With r2SCAN meta-GGA, we obtain for lanthanum nickel carbide (#38) a D(E) averaged from about 0.2 eV below to about 0.2 eV above E_F of 0.482 states/eV per atom and a ⟨v_F⟩ of 3.021 10⁵ m/s.
With DFT (PBE), we obtain for the (001) face of orthorhombic perovskite sodium zinc fluoride (d_slab = 10.8 Å) an ionization potential of 7.20 eV.
With DFT (PBE), we obtain for Ba10InAl10Bi (Pmm2) (remark: doubtful: it includes the strain energy of another functional's geometry) an enthalpy of formation of -0.36 eV per atom.
With DFT (PBEsol), we obtain for TiAu2 (I4/mmm) a mean atomic volume of 16.4 A^3/atom. Experiment gives TiAu2 (I4/mmm) a volume of 16.74 Å³/atom (diffraction).
Calculations on r-Al₂Ti with DFT-LDA yield a D(E) averaged from about 0.4 eV below to about 0.4 eV above E_F of 0.454 states/eV per atom.
With DFT (PBEsol), we obtain for the (110) face of chalcopyrite magnesium silicon arsenide (d_slab = 6.3 Å) a mean nearest-neighbour (NN) spacing of 2.388 angstrom, a height difference between the highest and lowest nuclei in the film of 4.992 angstrom and a shortest interatomic distance d_min of 2.242 angstrom.
Calculations on the (110) face of ordered Ba₀.₅Sr₀.₅O (#123) (d_slab = 5.4 Å) with DFT (PBEsol) yield a surface formation energy of 0.35 J/m2.
With DFT (PBEsol), we obtain for TiNbO4 (Pc) an enthalpy of formation of -2.86 eV per atom.
With r2SCAN meta-GGA, we obtain for Hg₂AuPt₉P₂ (#8) (well-separated dopants) a D(E) averaged from about 0.4 eV below to about 0.4 eV above E_F of 0.319 states/eV per atom and an E_int of the pair (< 0 for attraction) of 0.434 eV.
Calculations on Li2In2SeS3 (C2) with DFT-LDA yield a calculated widest gap in the density of states around E_F of 1.813 eV and a calculated gap between the highest occupied and lowest unoccupied levels of 1.813 eV.
With PET-MAD-S 1.6 (machine-learned potential), we obtain for the (112̄0) face of ordered Ge₀.₅Sn₀.₅S₀.₅Te₀.₅ (#160) (d_slab = 4.2 Å) a surface formation energy of 0.21 J/m2.
Calculations on a Pb-on-Al substitution (PbAl) in aluminum phosphate (#82) (-1% biaxial strain in the (001) plane, 1/8 doping) with DFT (PBEsol) yield a lattice parameter a of 4.986 angstrom, a length of lattice vector c of 7.542 angstrom, a mean distance between the dopant and its 4 nearest neighbours of 2.213 angstrom and a ΔV_atom/V_atom of 1.354 %.
Calculations on the (001) face of Pt₂Nb (#71) (d_slab = 16.9 Å) with DFT (PBEsol) yield a mean nearest-neighbour (NN) spacing of 2.772 angstrom, a height difference between the highest and lowest nuclei in the film of 15.34 angstrom and a shortest interatomic distance d_min of 2.760 angstrom.
Calculations on Cd3HgTe4 (P-43m) with DFT (PBEsol) yield a lattice parameter a of 6.498 angstrom.
With HSE06@PBE, we obtain for a 2D slab of zinc chloride (#166) (2-layer stack) an ionization potential of 8.85 eV.
Calculations on an As-on-Se substitution (AsSe) (site 1 of 2) in ordered CdS₀.₆Se₀.₄ (#8) (1 of 6 replaced) with DFT (PBEsol) yield a lattice parameter a of 7.216 angstrom, a b lattice parameter of 4.169 angstrom, a length of lattice vector c of 17.37 angstrom, a mean distance between the dopant and its 4 nearest neighbours of 2.564 angstrom and a ΔV_atom/V_atom of -0.163 %.